Simulation summary

Task: estimate the GGA-PBEsol result for a neutral N vacancy (next to 1 Ge and 3 Mg) in MgGeN2 (P3m1) (36-atom cell, from the pure elements).
Answer: formation enthalpy 1.67 eV

Task: estimate the AM05 result for the Ti2CN (10-10) surface (P-3m1) (10.4 Å thick film).
Answer: density of states N(E) averaged over approximately EF ± 0.2 eV 0.597 states/eV per atom

Task: estimate the GGA-PBE result for the (110) surface of TiNbSi4 (F222) (8.3 Å film).
Answer: nearest-neighbor distance averaged over all atoms 2.513 Å, vertical distance between the film's topmost and bottommost nuclei 7.739 Å and shortest nearest-neighbor distance 2.452 Å

In the lab, Mn3Ge (P63/mmc) shows an ordered moment of 2.5 μB (for Mn, roughly, at 100 K, by neutron diffraction, on a powder).
Q: What does DFT-LDA give for Mn3Ge (Pm-3m)?
A: The density of states N(E) averaged over approximately EF ± 0.2 eV is 1.151 states/eV per atom, the average Fermi velocity is 1.876 10⁵ m/s, the spin polarization ratio near the Fermi energy is 50.19 % and the maximum spin magnetic moment on a single atom is 1.827 μB.

Task: estimate the GGA-PBE result for the NaMnP (100) surface (P4/nmm) (9.4 Å thick film).
Answer: net magnetization 0.65 Bohr magnetons per atom

Task: estimate the GGA-PBEsol result for Ni2AuSn (Fm-3m).
Answer: density of states N(E) averaged over approximately EF ± 0.2 eV 0.522 states/eV per atom and average Fermi velocity 6.751 10⁵ m/s

Task: estimate the GGA-PBE result for V_Ag[0] in L12 Ag3In (32-atom simulation cell) (remark: doubtful).
Answer: density of states N(E) averaged over approximately EF ± 0.4 eV 0.353 states/eV per atom

Q: What does GGA-PBEsol give for NbW3Ti2C6 (C2/m)?
A: The lowest optical phonon frequency at Γ (imaginary shown as negative) is 101.9 1/cm.

Task: estimate the PBE+D3(BJ) result for a two-dimensional structure of α-titanium nitride iodide (1-layer).
Answer: E_vac − EF 5.28 eV

Q: What does GGA-PBE give for a two-dimensional structure of 1T-PtSSe (2 monolayers) (remark: doubtful)?
A: The electron affinity (EA) is 5.37 eV.

Task: estimate the GGA-PBEsol result for the CoNi2Si6 (001) surface (Immm) (11.4 Å thick film).
Answer: calculated band gap 0.00 eV

Task: estimate the GGA-PBE result for InCu7O4 (P2/m).
Answer: unit cell dimension a 4.421 Å, unit-cell parameter b 5.939 Å and unit-cell parameter c 6.834 Å

Task: estimate the PBE+D3(BJ) result for As_Te in ordered MoS1.5Te0.5 (P3m1) (1 out of 4) (remark: doubtful).
Answer: M_tot per cell 0.226 μB and maximum spin magnetic moment on a single atom 0.024 μB

Task: estimate the GGA-PBEsol result for Al_Zn (site 3 of 3) in ordered Cd0.5Zn0.5S0.5Se0.5 (P3m1) (1 out of 9).
Answer: unit cell dimension a 4.031 Å, unit-cell parameter c 20.25 Å, ⟨dNN⟩ (dopant site, 4-fold coordination) 2.364 Å and relative variation of the volume per atom 0.835 %

Task: estimate the GGA-PBEsol result for MgCd5O6 (P31m).
Answer: D_calc 6.106 g/cm³, nearest-neighbor distance averaged over all atoms 2.101 Å, unit cell dimension a 6.169 Å, unit-cell parameter c 5.631 Å and Cd–neighbour distance averaged over the 4 closest atoms 2.198 Å

Q: What does HSE06@PBE give for a two-dimensional structure of BiSbSeTe2 (R3m) (3 monolayers) (remark: doubtful)?
A: The ionization energy is 4.82 eV.

Q: What does GGA-PBE give for a neutral Ge-on-Si antisite (site 2 of 5) in GeSi5N8 (Pm) (28-atom cell, from the pure elements)?
A: The formation enthalpy is 2.33 eV.

When CdI2 (P-3m1) is measured, the band gap is 3.48 eV (an indirect gap, at 77 K, by optical absorption, on a single crystal).
Q: What does HSE06@PBE give for 2H-CdI2 (P-3m1)?
A: The calculated band gap is 3.13 eV.

In experiments on SnS2 (P-3m1), the formation enthalpy is -167 kJ/mol (298 K).
Q: What does rSCAN give for 4H-stannic sulfide (P6_3mc) (remark: doubtful: it includes the strain energy of another functional's geometry)?
A: The E_f is -0.50 eV per atom.

Task: estimate the GGA-PBE result for Cd substituting for Al in Sc2AlN3 (P-3m1) (1 in 4) (remark: doubtful: it includes the strain energy of another functional's geometry).
Answer: energy of substitution 5.12 eV

Q: What does r2SCAN+rVV10 give for P substituting for O in rutile GeO2 (P42/mnm) (1 in 16)?
A: The M_tot per cell is 1 μB and the maximum spin magnetic moment on a single atom is 0.434 μB.

Q: What does GGA-PBE give for a two-dimensional structure of AgCrP2Se6 (C2) (1-layer)?
A: The net magnetization is 0.30 Bohr magnetons per atom.

Q: What does DFT-LDA give for the YScAlN3 (11-20) surface (P3m1) (4.8 Å thick film) (remark: doubtful: it includes the strain energy of another functional's geometry)?
A: The surface energy σ is 2.78 J m⁻².

Q: What does GGA-PBE give for the RbLaCl4 (11-20) surface (R-3m) (7.6 Å thick film)?
A: The surface energy σ is 0.14 J m⁻².

Q: What does GGA-PBEsol give for Ag substituting for Ca in anhydrite (CaSO4) (Cmcm) (1 in 8)?
A: The M_tot per cell is 1 μB and the maximum spin magnetic moment on a single atom is 0.430 μB.

Q: What does GGA-PBEsol give for NbW (Pm)?
A: The calculated band gap is 0.00 eV.

Task: estimate the HSE result for the (010) surface of LuTaO4 (Pc) (10.1 Å film).
Answer: calculated smallest valence-to-conduction band gap at the same k-point 5.450 eV

Q: What does GGA-PBE give for a neutral Sc vacancy in FeScO3 (R32) (40-atom cell, from the pure elements) (remark: doubtful: it includes the strain energy of another functional's geometry)?
A: The formation enthalpy is 8.42 eV.

Task: estimate the GGA-PBEsol result for Mn_Cu in AlCu (P6_3/mmc) (1 out of 18).
Answer: unit cell dimension a 2.758 Å, unit-cell parameter c 8.032 Å, ⟨dNN⟩ (dopant site, 12-fold coordination) 2.667 Å and relative variation of the volume per atom -0.104 %

Q: What does GGA-PBEsol give for the ditantalum silicide (100) surface (I4/mcm) (9.2 Å thick film)?
A: The E_vac − EF is 3.87 eV.

Q: What does DFT-LDA give for the (010) surface of TiSiO4 (Cmmm) (6.4 Å film)?
A: The ionization energy is 8.22 eV.

Q: What does r2SCAN+rVV10 give for MnFeGa2F10 (C2/m)?
A: The maximum spin magnetic moment on a single atom is 4.121 μB.